DFT (PBEsol) run on Zn2SSe [P-4m2], +0.75% biaxial strain in the (001) plane finished: E(ε) − E(0) = 0.413 meV/atom, average in-plane stress (tensile positive) = 0.569 GPa
rigid-ion Morse (force field) run on rhombohedral MgCaO2 [R-3m, rhombohedral], under biaxial strain of +2% in the (11-20) plane finished: mean atomic volume = 11.8 A^3/atom
DFT (PBE) run on rhombohedral HgMnTe2 [R3m, rhombohedral], with the lattice vectors of CdMnTe2 (remark: doubtful) finished: DOS near EF (about ±0.2 eV) = 0.089 states/eV per atom, spin polarisation near the Fermi level = -8.36 %
DFT (PBE) run on rhombohedral ordered MgS0.5Se0.5 [R3m, rhombohedral] finished: calculated band-gap energy = 2.74 eV
DFT (PBE) run on orthorhombic ordered Hf0.25Zr0.75O2 [Pmm2, orthorhombic], under biaxial strain of +1.6% in the (100) plane finished: lowest q = 0 optical phonon frequency ν_opt (minus sign if imaginary) = -62.87 1/cm
DFT (r2SCAN) run on cubic Sr2ZrPbO6 [Fm-3m, cubic] finished: mean atomic volume = 14.7 A^3/atom
DFT (PBEsol) run on monoclinic Ge4WSnO8 [P2/m, monoclinic] finished: a-axis lattice constant = 7.037 Å, unit cell dimension b = 2.990 Å, length of lattice vector c = 9.033 Å, mass density = 6.301 g/cc, avg. NN distance rNN = 1.964 Å, conventional-cell β = 90.49 deg
DFT (PBEsol) run on tetragonal RuNiSi4 [P4/mmm, tetragonal] finished: lowest q = 0 optical phonon frequency ν_opt (minus sign if imaginary) = 132.3 1/cm
MACE-MPA-0 (machine-learned potential) run on orthorhombic MnCoPt6 [Pmm2, orthorhombic] (remark: without LO-TO splitting) finished: maximum zone-center phonon frequency (no LO-TO splitting) = 188 1/cm
PBE+U run on hexagonal Sc2V3InO9 [P63cm, hexagonal] finished: mean atomic volume = 12.0 A^3/atom
MACE-MPA-0 (machine-learned potential) run on GaAlO3 [R32], -2.4% biaxial strain in the (10-10) plane finished: mean atomic volume = 9.1 A^3/atom
PET-OMAD-S (machine-learned potential) run on trigonal ordered Sn0.25Si0.75 [P3m1, trigonal], ε = +1.6% along [11-20], all other strain components zero finished: E(ε) − E(0) = 2.106 meV/atom, axial stress under uniaxial loading (tensile positive) = 1.817 GPa
PET-OMat-S (machine-learned potential) run on trigonal Li3LaBi2 [P-3m1, trigonal], under biaxial strain of -1% in the (0001) plane (remark: without LO-TO splitting) finished: maximum zone-center phonon frequency (no LO-TO splitting) = 350 1/cm
vdW-DF run on rhombohedral CsLuS2 [R-3m, rhombohedral] finished: calculated smallest valence-to-conduction band gap at the same k-point = 2.878 eV
rSCAN run on rhombohedral KTiSe2 [R3m, rhombohedral] finished: DOS near EF (about ±0.2 eV) = 0.325 states/eV per atom, average Fermi velocity = 2.087 10⁵ m/s, spin polarisation near the Fermi level = 97.93 %, largest on-site spin moment = 0.758 μ_B
MACE-MPA-0 (machine-learned potential) run on Mn3AsC [Pm-3m] (remark: not the ground state) finished: GH = 58.87 GPa, VRH-averaged elastic modulus E = 140.3 GPa, elastic modulus C11 = 173.1 GPa, elastic modulus C12 = 27.14 GPa, elastic modulus C44 = 50.98 GPa, VRH Poisson's ratio = 0.192
DFT (PBE) run on ScYN2 [P4/mmm], on the lattice of ScInN2 (remark: doubtful) finished: GH = 155.9 GPa, VRH-averaged elastic modulus E = 381.7 GPa, elastic modulus C11 = 445.5 GPa, elastic modulus C12 = 157.2 GPa, elastic modulus C13 = 109.0 GPa, elastic modulus C33 = 437.8 GPa
DFT (PBEsol) run on Rb2MnTe2 [Ibam], +3% shear strain between [001] and [100] finished: hole effective mass (harmonic mean over directions) = 0.739 m0, largest on-site spin moment = 4.068 μ_B, E(ε) − E(0) = 0.930 meV/atom, shear stress = 0.261 GPa
rev-vdW-DF2 run on trigonal ordered MoSe0.5S1.5 [P3m1, trigonal], under biaxial strain of +0.8% in the (0001) plane finished: (0001) out-of-plane strain = -0.341 %
DFT (PBE) run on monoclinic MnFe2Ni3 [P2/m, monoclinic], under biaxial strain of +3% in the (001) plane finished: magnetic moment = 1.79 μB per atom
PBE0@PBE run on tetragonal ordered GaP0.5As0.5 [P-4m2, tetragonal], sheared by +2.25% between the [110] and [001] axes finished: calculated band-gap energy = 2.20 eV [experiment: unstrained GaP0.5As0.5 (alloy, F-43m): band gap = 2.0 eV (300 K)]
DFT (r2SCAN) run on monoclinic H2PbCr2As2O10 [C2/m, monoclinic] finished: largest on-site spin moment = 2.882 μ_B
DFT (PBEsol) run on ordered ZrSe1.5S0.5, nanosheet, -1.5% in-plane biaxial strain finished: CBM depth below vacuum = 5.34 eV
DFT (PBE) run on rhombohedral LaYSc2O6 [R32, rhombohedral], 4 GPa finished: a-axis lattice constant = 5.690 Å, length of lattice vector c = 13.68 Å, mass density = 5.375 g/cc, avg. NN distance rNN = 2.116 Å, minimum first-shell distance around Sc = 2.068 Å, longest Sc–neighbour distance in the first coordination sphere = 2.096 Å